Computed values

## W4Cu2Ga7Al2Ge (space group P-42m, No. 111)
r²SCAN results
formation enthalpy: -0.02 eV atom⁻¹

## Cu2AlO3 (space group Pmmn, No. 59)
r2SCAN+U+rVV10 results
formation enthalpy: -1.62 eV atom⁻¹

## MgH2 (space group P-3m1, No. 164)
r2SCAN+rVV10 results
formation enthalpy: -0.20 eV atom⁻¹
experiment: MgH2 (P42/mnm): formation enthalpy = -76.1 kJ/mol

## Hf4Ru7As6 (space group P21/m, No. 11)
r²SCAN results
formation enthalpy: -0.62 eV atom⁻¹

## NbV3O4(AsO4)4 (space group P4, No. 75)
r2SCAN+rVV10 results
formation enthalpy: -1.96 eV atom⁻¹

## ordered Mg0.125Zn0.875O (space group P3m1, No. 156)
r²SCAN results
formation enthalpy: -1.79 eV atom⁻¹

## CuNi4O5 (space group C2/m, No. 12)
r2SCAN+U+rVV10 results
formation enthalpy: -1.11 eV atom⁻¹

## ZnBe15O16 (space group P3m1, No. 156)
r²SCAN results
formation enthalpy: -2.85 eV atom⁻¹

## KAg3Au2 (space group Cmmm, No. 65)
r²SCAN results
formation enthalpy: -0.14 eV atom⁻¹

## InP
r2SCAN+rVV10 results
formation enthalpy: -0.35 eV atom⁻¹
experiment: formation enthalpy = -22 kcal/mol

## SrMgIr2O6 (space group P-31m)
r²SCAN results
formation enthalpy: -1.70 eV atom⁻¹

## Ba3AlN3 (space group P-1, No. 2)
r²SCAN results
formation enthalpy: -0.87 eV atom⁻¹

## TiNi4H (space group P4/mmm, No. 123)
r²SCAN results
formation enthalpy: -0.30 eV atom⁻¹

## ordered Sn1.5Ge0.5O3 (space group R3, No. 146)
r²SCAN results
formation enthalpy: -1.62 eV atom⁻¹

## Co3AlO6 (space group I41/amd, No. 141)
r²SCAN results
formation enthalpy: -1.76 eV atom⁻¹

## BeGeAs2 (space group Pmc21, No. 26)
r²SCAN results
formation enthalpy: -0.23 eV atom⁻¹

## MgZr3Tc8 (space group P3m1, No. 156)
r²SCAN results
formation enthalpy: -0.27 eV atom⁻¹

## Ba2AuP (space group Cmcm, No. 63)
r2SCAN+rVV10 results
formation enthalpy: -0.96 eV atom⁻¹

## Pb4Sn2TaAsO13 (space group Pmn21)
r²SCAN results
formation enthalpy: -1.80 eV atom⁻¹

## ThOBr (space group P4/nmm, No. 129)
r2SCAN+rVV10 results
formation enthalpy: -2.77 eV atom⁻¹

## Nb2N (space group P-3m1, No. 164)
r²SCAN results
formation enthalpy: -0.92 eV atom⁻¹
experiment: Nb2N (hexagonal, P63/mmc): formation enthalpy = -61.1 kcal/mol, or -0.883 eV/atom

## Tb2Ir2Ge (space group C2/c)
r²SCAN results
formation enthalpy: -0.97 eV atom⁻¹

## PbSnSb2Te2 (space group P3m1, No. 156)
r2SCAN+rVV10 results
formation enthalpy: -0.22 eV atom⁻¹

## Ta3WSe2 (space group P4mm, No. 99)
r²SCAN results
formation enthalpy: -0.45 eV atom⁻¹